| Compound | Symmetry | Case | Method | Remark | Highest zone-center phonon frequency [cm-1] | lab value |
|---|---|---|---|---|---|---|
| monoclinic ordered Ge0.25Si0.75 | P2/m | +2.4% biaxial strain in (001), no Poisson relaxation | GFN1-xTB (tight binding) | without LO-TO splitting | 409 | Ge0.25Si0.75 (diamond-type random alloy, Fd-3m): highest zone-centre phonon 502 cm⁻¹ (film, 300 K, Raman scattering) |